First-principles data

Task: estimate the rev-vdW-DF2 result for a sheet of molysite (ferric chloride) (3-layer) (remark: not the ground state).
Answer: largest local spin magnetic moment μ_spin 3.840 μB

Q: What does r2SCAN meta-GGA give for potassium chromium disulfide (KCrS₂) in No. 166?
A: The largest local spin magnetic moment μ_spin is 3.097 μB.
In experiments on it, the ordered moment is 3.04 μB (for Cr, powder neutron diffraction).

Q: What does DFT (PBE) give for polar corundum GaFeO₃ (remark: not the ground state)?
A: The largest local spin magnetic moment μ_spin is 3.980 μB.
Measurements on GaFeO3 (Pc2_1n, Pna21) find an ordered moment of 3.9 μB (for Fe, Fe1 site).

Q: What does rev-vdW-DF2 give for rhombohedral chromium tribromide?
A: The largest local spin magnetic moment μ_spin is 2.905 μB.
Measurements on CrBr3 (R-3) find an ordered moment of 2.83 μB (rhombohedral BiI3 type, for Cr, polarized neutron diffraction).

Task: estimate the PBE+U result for HfNbZrTiO₈ in No. 6.
Answer: largest local spin magnetic moment μ_spin 0.880 μB

Q: What does r2SCAN meta-GGA give for Ti on the In site in NaInSe₂ in No. 166 (25% Ti-doped)?
A: The largest local spin magnetic moment μ_spin is 0.775 μB.

Task: estimate the DFT (PBE) result for the (101) surface of EuCo2Si2 in I4/mmm (10.9 Å film).
Answer: largest local spin magnetic moment μ_spin 6.489 μB

Q: What does DFT (PBE) give for Nb on the Zr site (4-fold site) in ordered Zr₀.₇₅Ti₀.₂₅O₂ in No. 121 (sublattice concentration 1/12) (remark: doubtful)?
A: The largest local spin magnetic moment μ_spin is 0.355 μB.

Q: What does DFT (PBE) give for R-phase bismuth ferrite?
A: The largest local spin magnetic moment μ_spin is 3.885 μB.
Measurements on it find an ordered moment of 3.9 μB (for Fe, give or take 0.2, including the spin that spreads onto neighbouring oxygen, at 5 K, by inelastic neutron scattering, on a single crystal).

Task: estimate the DFT-LDA result for a neutral Mo-site vacancy in SnMoS₄ in No. 187 (24-atom simulation cell).
Answer: largest local spin magnetic moment μ_spin 0.000 μB

Q: What does DFT-LDA give for O substituting for F (1-fold site) in SnF4 in I4/mmm (under +0.8% of biaxial strain in the (001) plane, 25% O) (remark: doubtful: differences from other cells or methods may come from unequal k-meshes, smearings or other settings)?
A: The largest local spin magnetic moment μ_spin is 0.885 μB.

Task: estimate the r2SCAN+D3(BJ) result for Bi on the Si site (site 2 of 2) in α-silicon nitride (sublattice concentration 1/12).
Answer: largest local spin magnetic moment μ_spin 0.187 μB

Task: estimate the DFT (PBEsol) result for a neutral Ge vacancy in alpha-cristobalite GeO2 in P41212 (24-atom cell) (remark: doubtful).
Answer: largest local spin magnetic moment μ_spin 0.809 μB

Task: estimate the WC result for the (1 0 0) face of chromium tantalate (CrTaO₄) in No. 31 (thickness t = 6.1 Å).
Answer: largest local spin magnetic moment μ_spin 2.924 μB

Task: estimate the DFT (PBEsol) result for a neutral Ge-site vacancy in ordered Ge₁.₅Si₁.₅N₄ in No. 146 (28-atom simulation cell) (remark: doubtful).
Answer: largest local spin magnetic moment μ_spin 0.478 μB

Q: What does r2SCAN meta-GGA give for La₆TiVO₁₂ in No. 189 (remark: doubtful: two programs disagree under PBEsol)?
A: The largest local spin magnetic moment μ_spin is 1.762 μB.